Formula & Symmetry & Case & Functional & Remark & Result & measured \\
\hline
NbN & I41md & +2.4% biaxial strain in the (001) plane & HSE & - & computed electronic band gap 1.0 eV & unstrained NbN (Fm-3m): band gap 0 eV (a metal, no gap) \\
Co$_2$CuTi$_3$ & P4/mmm, tetragonal & (001) in-plane biaxial strain of -3% & LDA & - & magnetic moment per atom 0.0 μB per atom & - \\
RbHS (rubidium hydrosulfide) & Cmcm, orthorhombic & (001) in-plane biaxial strain of -2% & r²SCAN & - & lowest zone-center optical phonon frequency (negative if imaginary) 49.90 cm⁻¹; mean electronic dielectric constant ε$_∞$ 2.747; zero-frequency electronic refractive index (directional average) 1.657 & - \\
KTlH2Cl4 & I422 & - & LDA & - & m$_h$* (harmonic average over directions) 0.541 m₀ & - \\
Sc3Co2Ni & P4/mmm & - & mBEEF & - & DOS within ~0.4 eV of E$_F$ 0.446 states/eV per atom; spin polarization P close to the Fermi level 17.29 %; maximum local spin moment 1.238 μB & - \\
GePt$_2$ & P6$_3$/mmc, hexagonal & - & HSE12+SOC & - & DOS within ~0.2 eV of E$_F$ 0.332 states/eV per atom & - \\
InSrZn & C2/m, monoclinic & - & GGA-PBEsol & - & DOS within ~0.4 eV of E$_F$ 0.514 states/eV per atom; highest Γ-point phonon frequency of the simulation cell 163.0 cm⁻¹ & - \\
Al$_7$MgSr$_2$ & P$\bar{4}$m2, tetragonal & lattice parameters set to MgLa$_2$Al$_7$ values & GGA-PBEsol & - & phonon-limited in-plane resistivity ρ$_{ab}$ at room temperature 13.92 micro-ohm cm; ρ$_c$ (phonon-limited, 300 K) 48.02 micro-ohm cm; electron-phonon coupling constant λ 0.240; mean free path of electrons at room temperature 14.79 nm & - \\
perovskite cadmium metastannate & - & - & GGA-PBEsol & without LO-TO splitting & highest optical phonon frequency at Γ 680 cm⁻¹ & - \\
KNaTa2O6 & Fm-3m & -4.5% biaxial strain in the (001) plane, other dimensions held & B1WC & - & computed electronic band gap 3.7 eV & - \\
Y2Sc2CSb2 & I4/mmm & - & PET-OMAD-S (machine-learned potential) & - & mean atomic volume 22 Å^3/atom & - \\
MoPt2-type Pt$_2$V & - & (010) in-plane biaxial strain of -1.5% & GGA-PBEsol & - & lowest zone-center optical phonon frequency (negative if imaginary) 110.5 cm⁻¹ & - \\
CuF$_4$Sr & I4/mcm, tetragonal & - & HSE & - & maximum local spin moment 0.824 μB & - \\
hexagonal La2O3 & P-3m1 & - & GGA-PBEsol & - & lowest zone-center optical phonon frequency (negative if imaginary) 103.6 cm⁻¹; mean electronic dielectric constant ε$_∞$ 4.887; zero-frequency electronic refractive index (directional average) 2.211; birefringence Δn (n$_e$ − n$_o$) -0.016 & electronic permittivity 4 (from refractive index squared), refractive index 1.89 (at 2000 nm) \\
Al$_2$AsIn$_2$N$_2$P & Pmm2, orthorhombic & +2% (100) biaxial strain, out-of-plane dimension fixed & HSE & - & lowest zone-center optical phonon frequency (negative if imaginary) 85.58 cm⁻¹ & - \\
BiCd$_2$ClI$_2$Mg & Pm, monoclinic & - & MACE-MPA-0 (machine-learned potential) & - & formation energy from the elements -0.7 eV/atom & - \\